First-principles data

- MgO (magnesium oxide) [P4/mmm, tetragonal]: LDA V/N 15.3 Å³ per atom; vs measured: MgO (Fm-3m): volume 9.34 Å³/atom (296 K, diffraction)
- Zr4AlN3 [P63/mmc]: PET-OMat-S (machine-learned potential) V/N 14.3 Å³ per atom
- Os2P2NCl [Pc, monoclinic]: SevenNet-l3i5 (machine-learned potential) V/N 14.5 Å³ per atom
- CoNiO2 (cobalt nickel oxide) [R-3m, rhombohedral]: GGA-PBEsol V/N 8.8 Å³ per atom